First-principles data

ordered W0.5Mo0.5PI (Pmc2_1) by r2SCAN+D3(BJ) → volume 22.5 Å³ per atom
CsGeClI2 (P4/mmm) by rev-vdW-DF2 → volume 38.6 Å³ per atom
manganese metagermanate (MnGeO3) (R3c), at p = 2.5 GPa by PBEsol (remark: not the ground state) → volume 9.9 Å³ per atom [experiment: MnGeO3 (Pbca) at ambient pressure: volume 12.20 Å³/atom (diffraction)]
copper magnesium tin sulfide (Cu2MgSnS4) (P-3m1), at p = 6 GPa by CHGNet 0.3.0 (machine-learned potential) (remark: doubtful: it relaxed to a cell whose proportions differ from the given one's by over 8%) → volume 19.5 Å³ per atom
Pt3TeSe5 (P31m) by PBEsol → volume 20.7 Å³ per atom
TiWCo4 (F-43m) by MACE-MPA-0 (machine-learned potential) → volume 12.2 Å³ per atom
GaBNSb (R3m) by LDA → volume 14.8 Å³ per atom
Ag2In3 (C2/m), at p = 1 GPa by PET-OMat-S (machine-learned potential) → volume 21.9 Å³ per atom